Calculated properties

compound & space group & case & functional & V/N [Å3/atom] & observed \\
\hline
rhombohedral Li$_2$TaNbO$_6$ & R3, #146 & (0001) in-plane biaxial strain of +1.5% & MACE-MPA-0 (machine-learned potential) & 11.2 & - \\
orthorhombic Pb$_2$HgSe$_3$ & Immm, #71 & - & PBE & 28.1 & - \\
rhombohedral HfTiC$_2$ & R$\bar{3}$m, #166 & - & PBEsol & 11.1 & - \\
tetragonal Cs$_2$SnBrI$_5$ & I4mm, #107 & - & r²SCAN+D3(BJ)-ATM & 43.3 & - \\
rhombohedral ScGa$_3$O$_6$ & R3, #146 & - & PBEsol & 10.5 & - \\
trigonal MgZn$_5$O$_6$ & P31m, #157 & - & PET-OMAD-S (machine-learned potential) & 11.8 & - \\
CaHgBi & P-62m & - & PBEsol & 28.9 & - \\
hexagonal TiMn$_2$ & P6$_3$/mmc, #194 & (0001) in-plane biaxial strain of -0.75% & LDA & 11.7 & unstrained TiMn2 (P63/mmc): volume = 13.27 Å³/atom (diffraction) \\